DFT results

The (110) surface of W-Mo compound W₈Mo [I4/mmm] (6.7 Å thick film) was studied in HSE06, where its work function equals 5.00 eV.
Within PBEsol, Y incorporated on the Sr sublattice in BaSrTiS₄ (barium strontium titanium sulfide) [P2₁/m] (site fraction 1/4) (remark: doubtful: the moment doesn't fit the electron count, so bands are partly filled on this k-mesh) is found to have a calculated widest gap near the Fermi level of 1.741 eV and a calculated gap between filled and empty levels of 0.000 eV.
Within RS-DDH, MgAl2TiO6 [R3] is found to have a calculated widest gap near the Fermi level of 6.165 eV and a calculated gap between filled and empty levels of 6.165 eV.
the Y-Au compound Y₃Au₅ [P6̄2m] was studied in r2SCAN, where its volume equals 22.1 Å³/atom.
Within r²SCANh, a neutral S vacancy (site 2 of 2) in In7GaSe6S2 [P3m1] (48-atom cell) is found to have a calculated widest gap near the Fermi level of 1.151 eV and a calculated gap between filled and empty levels of 1.151 eV.
the L12 ScRh₃ (311) surface (5.8 Å thick film) was studied in HSE06, where its calculated band gap equals 0.00 eV.
the Ta-Ti-W-Mo compound Ta₂Ti₃WMo₁₀ [Pmmm] was studied in MACE-MPA-0 (machine-learned potential), where its bulk modulus equals 246 GPa.
Within r²SCAN+D3(BJ), a sheet of LiCdI3 [C2/m] (1 layer) is found to have a cleavage energy of 0.19 J/m2.
BaCaC2O6 [P21/m] was studied in r2SCAN, where its calculated band gap equals 5.40 eV.
Within r2SCAN, Hf₄TaNb₂C₇ (hafnium tantalum niobium carbide) [Cm] is found to have a density of 11.66 g/cm³, a mean distance to the nearest neighbour of 2.258 Å, a lattice constant a of 10.71 Å, a lattice constant b of 3.221 Å, a lattice constant c of 9.668 Å and a β of the conventional cell of 95.81 °.
Within r2SCAN, a neutral Se vacancy in Y₈GeSe₃S₃ [R3̄m] (relative to the pure elements, supercell of 30 atoms) is found to have a formation energy of 4.42 eV.
Nb incorporated on the Zr sublattice (site 2 of 2) in Zr₃Ni₄Bi₂Sb₂ (zirconium nickel bismuth antimonide) [Fmm2] (site fraction 1/9) was studied in HSE06, where its calculated widest gap near the Fermi level equals 0.600 eV and its calculated gap between filled and empty levels equals 0.000 eV.
The (010) surface of Ti₂WCo₃Ge₃ (titanium tungsten cobalt germanide) [Amm2] (20.9 Å thick film) was studied in HSE06, where its net magnetic moment equals 0.41 μB/atom.
Within PBEsol, S incorporated on the As sublattice (next to 3 As and 1 Fe) in FeAs₄ (iron arsenide) [C2/m] (site fraction 1/24) is found to have a density of states within about 0.4 eV of the Fermi level of 0.282 states/eV per atom.
Within r²SCAN-L, InPS₂Se₂ [C2] (remark: doubtful: it includes the strain energy of another functional's geometry) is found to have a formation energy of -0.40 eV/atom.
ordered Zr₀.₅Ti₀.₅MoSi₂ [Pmm2] was studied in HSE06, where its density of states within about 0.4 eV of the Fermi level equals 0.401 states/eV per atom.
Within PBEsol, La₄Sn₂O (lanthanum tin oxide) [I4/mmm] is found to have a lowest optical phonon at the zone centre (negative if imaginary) of 54.58 cm⁻¹.
Within PBEsol, Hf2RuGe2 [P4/mbm] (remark: without LO-TO splitting) is found to have a highest zone-center phonon frequency of 289 cm-1.
The (110) surface of BaSr2Zn [P4mm] (5.7 Å film) was studied in vdW-DF-cx (remark: doubtful: it includes the strain energy of another functional's geometry), where its surface energy equals 0.68 J/m2.
Within optB86b-vdW+U+SOC, RbCrSe₂ (rubidium chromium selenide) [P3̄m1] is found to have a calculated band gap of 0.66 eV.
The (110) surface of ScAu2Al [Fm-3m] (11.5 Å film) was studied in LDA (remark: doubtful: it includes the strain energy of another functional's geometry), where its surface energy equals 1.40 J/m2.
NaAsS2 [C2/c] was studied in PBEsol, where its calculated band gap equals 1.03 eV. When NaAsS2 (P21/c) is measured, the band gap is 2.23 eV.
Zr₂VSi₂ (zirconium vanadium silicide) [P4/mbm] was studied in MACE-MPA-0 (machine-learned potential), where its elastic constant C44 equals 128.5 GPa, its Poisson's ratio (Hill average) equals 0.267, its longitudinal speed of sound in a polycrystal equals 6.608 km/s, its transverse speed of sound in a polycrystal equals 3.724 km/s and its elastic Debye temperature equals 480.1 K.
A neutral Ag self-interstitial in K₂NaAg₃C₆N₆ [P3̄1m] (54-atom host supercell) was studied in AM05, where its calculated widest gap near the Fermi level equals 2.235 eV and its calculated gap between filled and empty levels equals 0.000 eV.
Within MACE-MPA-0 (machine-learned potential), Sc₅PS₄ [Immm] is found to have a formation energy of -1.83 eV/atom.
K₂BC₃N₃ [Fdd2] was studied in SevenNet-0 (machine-learned potential), where its volume equals 18.6 Å³/atom.
Neutral antisite Co on the Ge sublattice in Fe₁₂CoGe₃ (iron cobalt germanide) [Pm3̄m] (relative to the pure elements, supercell of 32 atoms) was studied in r2SCAN (remark: doubtful: it includes the strain energy of another functional's geometry), where its formation energy equals -0.79 eV.
Within PBEsol, As incorporated on the N sublattice in Sc₄N₂Se₃ [C2/m] (site fraction 1/6) is found to have a calculated widest gap near the Fermi level of 0.794 eV and a calculated gap between filled and empty levels of 0.794 eV.
NbSn₂S₄Se₂ [C2/m] was studied in rev-vdW-DF2, where its density of states within about 0.4 eV of the Fermi level equals 0.351 states/eV per atom.
the Sr₂O₅I (001) surface [C2] (5.6 Å thick film) was studied in r2SCAN, where its surface energy equals 0.55 J/m2.
Nb incorporated on the vanadium sublattice in ScV₂B₆ (scandium vanadium boride) [P6/mmm] (site fraction 1/12) was studied in OFR2 (remark: doubtful: it includes the strain energy of another functional's geometry), where its substitution energy equals -0.19 eV.
Within LDA, neutral antisite Ag on the Ca sublattice in Ca-Ag-Ga-Al compound Ca₂AgGa₃Al₄ [P4̄m2] (relative to the pure elements, supercell of 30 atoms) (remark: doubtful: it includes the strain energy of another functional's geometry) is found to have a formation energy of 2.63 eV.